DFT results

GGA-PBEsol gives ordered KInI0.5Cl0.5Br (P4mm) a heat of formation of -1.4 eV/atom. GGA-PBE predicts that Ba2ZrPbO6 (P4/mmm) has a heat of formation of -2.5 eV/atom. rVV10 gives Pb3HgO4 (P4/mmm) a heat of formation of -0.9 eV/atom. PET-OMAD-S (machine-learned potential) gives ordered Ge0.5SiSn0.5C (Imm2) a heat of formation of 0.3 eV/atom. GGA-PBE gives ordered Na0.5Rb0.5Au (Fm-3m) a heat of formation of -0.2 eV/atom. PET-OMat-S (machine-learned potential) gives ZnSiSb2 (R3m) a heat of formation of 0.1 eV/atom. r2SCAN meta-GGA gives hexagonal magnesium diboride a heat of formation of -0.2 eV/atom. Experiment gives MgB2 (P6/mmm) a formation enthalpy of -51.5 kJ/mol (calorimetry). r2SCAN meta-GGA predicts that CaZrO3 (P4mm) has a heat of formation of -3.5 eV/atom. Experimentally, CaZrO3 (Pnma) has a formation enthalpy of -1776 kJ/mol (powder, 298.15 K, hydrofluoric acid solution calorimetry). DFT-LDA gives Na6BiSbO8 (P2) (remark: doubtful: it includes the strain energy of another functional's geometry) a heat of formation of -1.8 eV/atom. r2SCAN meta-GGA predicts that Ca6PAsCl6 (P4/mmm) (remark: doubtful: it includes the strain energy of another functional's geometry) has a heat of formation of -2.3 eV/atom. MACE-MPA-0 (machine-learned potential) predicts that HfZrGe2O8 (I-4m2) has a heat of formation of -2.7 eV/atom. optB88-vdW gives AsGaSe2Te (Cm) a heat of formation of -0.2 eV/atom. PBE+U predicts that GdOs2Pd2B4 (P42) has a heat of formation of -0.3 eV/atom. DFT-LDA predicts that ScY2AlO6 (R3) (remark: doubtful: it includes the strain energy of another functional's geometry) has a heat of formation of -3.7 eV/atom. SevenNet-l3i5 (machine-learned potential) gives PbCd4S5 (C2/m) a heat of formation of -0.5 eV/atom. GGA-PBE gives Na3VP2Cl2 (Fmm2) a heat of formation of -0.7 eV/atom. PET-OMat-S (machine-learned potential) predicts that TiPdSi2 (Pmc21) has a heat of formation of -0.5 eV/atom. PET-OMAD-S (machine-learned potential) predicts that TaZrN2 (P-6) has a heat of formation of -1.5 eV/atom. r2SCAN meta-GGA predicts that Li2Ga5 (P4/mbm) has a heat of formation of -0.2 eV/atom. r²SCAN+rVV10 predicts that ordered CdS0.5Se0.5 (P4/nmm) has a heat of formation of -0.7 eV/atom. SevenNet-l3i5 (machine-learned potential) gives KLaZr2O6 (Fm-3m) a heat of formation of -3.0 eV/atom. r2SCAN meta-GGA gives RuNiSi2 (Pmn21) a heat of formation of -0.6 eV/atom. GGA-PBE gives Li2AuCl3 (P-3m1) a heat of formation of -1.1 eV/atom. MACE-MPA-0 (machine-learned potential) gives NiAu (P-6m2) a heat of formation of 0.2 eV/atom. PET-OMat-S (machine-learned potential) gives Na3SI (R3m) a heat of formation of -1.2 eV/atom. PET-OMat-S (machine-learned potential) gives Pd3AlPb2I2 (Imm2) (remark: doubtful: it includes the strain energy of another functional's geometry) a heat of formation of -0.3 eV/atom. r2SCAN meta-GGA gives Sn4SSe3 (Pmm2) (remark: doubtful: it includes the strain energy of another functional's geometry) a heat of formation of -0.4 eV/atom. PET-OMat-S (machine-learned potential) gives CaFeCoP2 (I-4m2) a heat of formation of -0.9 eV/atom. PBE+U predicts that Li4BiNi3O8 (R-3m) has a heat of formation of -1.6 eV/atom. WC predicts that Pb2ZrRuO6 (C2/m) (remark: doubtful: it includes the strain energy of another functional's geometry) has a heat of formation of -1.9 eV/atom. r2SCAN meta-GGA gives Al4NPSb2 (R3m) (remark: doubtful: it includes the strain energy of another functional's geometry) a heat of formation of -0.2 eV/atom. DFT-LDA gives BaSrHf2O6 (Imm2) (remark: doubtful: it includes the strain energy of another functional's geometry) a heat of formation of -3.7 eV/atom.